Simulation summary

| Compound | Symmetry | Case | Theory | Calculated energy gap [eV] | experiment |
|---|---|---|---|---|---|
| rhombohedral Be3CdS3Se(11-20) slab | R3m | 9.0 Å slab | DFT (PBEsol) | 1.67 | - |
| thortveitite-type Y2Si2O7(110) slab | - | 16.3 Å slab | PBE0@PBE | 6.66 | - |
| monoclinic In2Al5GaN2As6 | Cm | - | PBEsol0 | 1.16 | - |
| Y2Zr2O7 pyrochlore | - | - | HSE06@PBE | 4.58 | - |
| B1 KH | - | - | PBEsol+D3 | 3.22 | - |
| triclinic Ba2Se3S | P1 | - | hybrid DFT (HSE06) | 1.58 | - |
| monoclinic NbReSi4(100) slab | C2/m | 4.0 Å slab | DFT (PBE) | 0.00 | - |
| rhombohedral NaLiPNbS6 | R3 | - | HSE06@PBE | 1.53 | - |
| trigonal In2GaAl3N6 | P31m | - | DFT (LDA) | 1.65 | - |
| tetragonal Bi2O2S(101) slab | I4/mmm | 11.1 Å slab | HSE06@PBE | 2.52 | - |
| CsYCdSe3 | Cmcm | - | rSCAN | 2.57 | optical gap 2.54 eV (for light along the 11.1 Å axis, at an unstated temperature, by optical absorption, on a single crystal) |
| tetragonal SrTiO3 | - | - | mBJ | 2.99 | band gap 3.22 eV (perovskite, single crystal, 8 K, photoluminescence) |
| α-ZrSi | Pnma | (100) surface, 10.4 Å film | DFT (LDA) | 0.00 | bulk ZrSi (B27, Pnma): band gap 0 eV (metallic, no gap) |
| trigonal Al2GaP2As | P3m1 | - | HSE06+D3(BJ) | 1.90 | - |
| In2GeSiO7 | Cm | - | HSE06@PBE | 3.95 | - |
| hexagonal VSSe | P63mc | ultrathin sheet, thickness of 2 layers | DFT (LDA) | 0.00 | - |